{"compound": "Al₂GaSb₃", "system": "(11-20)-oriented film, ≈9-Å-thick layer, film plane {110} in the underlying cubic frame, outermost Sb exchanged for As", "method": "GGA-PBEsol", "calculated bandgap [eV]": 0.76}
{"compound": "ε-InSe", "system": "two-dimensional crystal, 3 ML", "method": "HSE06@PBE", "calculated bandgap [eV]": 1.31, "expt.": "InSe (P-6m2): optical gap = 1.9 eV (film, 2 layers, 300 K, photoluminescence)"}
{"compound": "akimotoite (MgO₃Si)", "system": "(10-11) surface plane, 7.9-Å-thick slab", "method": "GGA-PBE", "calculated bandgap [eV]": 3.12, "expt.": "bulk MgO3Si (enstatite, Pbca): band gap = 8.8 eV (300 K, normal-incidence specular reflectance)"}
{"compound": "Bi₂GeTe₄", "space_group": "R-3m", "method": "r²SCAN+rVV10", "calculated bandgap [eV]": 0.80, "expt.": "optical gap = 0.23 eV (298 K)"}